HSE06+D3 run on cubic SiCl₄ [I-43m], at 1.5 GPa finished: strong-absorption onset (α = 10 μm⁻¹) = 7.841 eV, reflectivity at 589 nm = 5.845 %, real part of the complex refractive index at 589 nm = 1.638, absorption index k at 589 nm = 0.000, real part of the complex refractive index at 193 nm = 1.864, absorption index k at 193 nm = 0.000
HSE06+D3 run on triclinic C₁₄H₁₀N₄O₄ [P-1], at 0.5 GPa finished: longest N bond length in the first coordination shell = 1.334 Å, volume strain ε_V = -3.973 %
PBEsol run on tetragonal ZrNiGe [P4/nmm], at 10 GPa finished: volume = 14.6 Å3/atom
TPSS run on Nb4Fe5Ge [P4/mmm] finished: electronic DOS in a window of about ±0.2 eV centered on the Fermi energy = 0.841 states/eV per atom, spin polarisation in the vicinity of the Fermi level = 44.45 %, largest local spin magnetic moment μ_spin = 1.390 μB
r2SCAN run on tetragonal Sb₂RuFeO₆ [P4/mmm] finished: electronic DOS in a window of about ±0.2 eV centered on the Fermi energy = 0.284 states/eV per atom, spin polarisation in the vicinity of the Fermi level = -45.40 %, largest local spin magnetic moment μ_spin = 4.007 μB
r2SCAN run on orthorhombic Ti₂W₂Co₂NiPt [Cmmm] finished: cell length a = 7.337 Å, b-axis length = 7.552 Å, lattice parameter c = 3.894 Å, ρ = 12.85 g/cm^3, mean NN distance = 2.581 Å, distance from platinum to the closest atom in its first coordination shell = 2.632 Å
PBEsol run on La4Ir3Ge [Pmm2], at 6 GPa finished: electronic DOS in a window of about ±0.2 eV centered on the Fermi energy = 0.537 states/eV per atom
r2SCAN+D3(BJ) run on tetragonal TiNbS [P4/nmm] finished: formation energy per atom = -1.09 eV atom⁻¹
PBEsol run on monoclinic K₂Cd₂STeSe [Cm], +1.5% biaxial strain in the (001) plane, other dimensions held finished: total energy per atom referenced to zero strain = 1.486 meV per atom, mean in-plane normal stress in the tension-positive convention = 0.641 GPa
PET-OMat-S (machine-learned potential) run on tetragonal TaWNb₂Si₄P₄ [I4mm] finished: bulk modulus K = 175 GPa
r2SCAN run on tetragonal Ga₄AlP₅ [I-4m2], at 1.5 GPa finished: calculated band gap = 1.83 eV
Tersoff (force field) run on 27H-SiC [P3m1], +0.5% biaxial strain in the (0001) plane finished: total energy per atom referenced to zero strain = 0.901 meV per atom, mean in-plane normal stress in the tension-positive convention = 2.928 GPa
LAK run on cubic NbB₁₂ [Fm-3m] finished: volume = 7.7 Å3/atom
r2SCAN run on CaV2Se4 [C2/m] finished: formation energy per atom = -1.34 eV atom⁻¹
PBEsol run on tetragonal CrN [I4/mmm] finished: ρ = 6.492 g/cm^3, mean NN distance = 2.030 Å, cell length a = 2.884 Å, lattice parameter c = 4.059 Å, average of the 6 shortest interatomic distances from the Cr site = 2.036 Å; vs lab value: CrN (cubic, Fm-3m): density 6.141 g/cm³ (X-ray density)
PET-MAD-S 1.6 (machine-learned potential) run on hexagonal BaPdAs [P-6m2] finished: modulus of rigidity (Hill average) = 24.89 GPa, isotropic Young's modulus in the Voigt–Reuss–Hill (VRH) scheme = 66.00 GPa, c11 = 111.0 GPa, c12 = 73.88 GPa, c13 = 30.24 GPa, c33 = 92.76 GPa
r2SCAN run on Sc3Ru2Ga [P4/mmm], -2% biaxial strain in the (001) plane finished: ε_zz (z normal to the (001) plane) = 1.952 %
M06 run on orthorhombic CsAuZnSe₂ [Cmme] finished: calculated lowest direct bandgap = 3.418 eV
MACE-MPA-0 (machine-learned potential) run on Ba3Ce4O9 [R3] finished: bulk modulus K = 78 GPa
r2SCAN run on tetragonal Hf₂MnAu₉ [P4/mmm], on the lattice of Nb2MnAu9 finished: calculated band gap = 0.00 eV
HSE06 run on tetragonal K₂TeO₂F₄ [I4/m] finished: c33 = 35.33 GPa, c44 = 8.29 GPa, VRH Poisson's ratio = 0.295, isotropic aggregate V_P = 2.895 km/s, polycrystalline transverse sound velocity = 1.562 km/s, Debye temperature from elastic wave velocities = 198.6 K
HSE06 run on beta-Li₃TaO₄, +1% uniaxial strain along [001] finished: cell length a = 8.481 Å, b-axis length = 8.463 Å, lattice parameter c = 9.367 Å, ρ = 5.897 g/cm^3, mean NN distance = 1.980 Å, distance from oxygen to the closest atom in its first coordination shell = 1.880 Å; vs lab value: Li3TaO4 (C2/c): a = 8.508, b = 8.516, c = 9.338 Å (diffraction, on the paper's own axes)
PET-OMat-S (machine-learned potential) run on NbCo2 [I41/amd] finished: formation energy per atom = -0.12 eV atom⁻¹; vs lab value: NbCo2 (Fd-3m): formation enthalpy -13.7 kcal/mol (298 K)
LDA+U run on cubic Sr₂ZrTiO₆ [Fm-3m] finished: electron effective mass = 0.56 m_0
PBEsol run on SrScAg2Ga2 [P-3m1] finished: formation energy per atom = -0.46 eV atom⁻¹
PET-OMat-S (machine-learned potential) run on monoclinic Pd₂Cu₂Sn [C2/m] finished: volume = 15.2 Å3/atom
rVV10 run on tetragonal TaNbSe [P4mm] (remark: without LO-TO splitting) finished: highest optical phonon frequency at Γ = 244 cm⁻¹
PBEsol+DMFT run on tetragonal Hf₂Pt₂Co₂ZnGa [P-4m2] finished: largest persistent d-electron local moment in the paramagnet = 0.937 μB, largest unscreened (instantaneous) d-shell local moment = 1.571 μB, quasiparticle mass enhancement 1/Z = 2.877
PET-OMat-S (machine-learned potential) run on tetragonal Ta₈In [I4/mmm] finished: formation energy per atom = 0.04 eV atom⁻¹
PET-MAD-S 1.6 (machine-learned potential) run on orthorhombic In₂PSb [Pmc2₁] finished: Debye temperature from elastic wave velocities = 221.9 K
PBEsol run on tetragonal TaRhNi₂ [P4/mmm] finished: formation energy per atom = -0.47 eV atom⁻¹
HSE06 run on tetragonal Ba₂AgCd₄Al₃ [P-4m2] finished: volume = 26.5 Å3/atom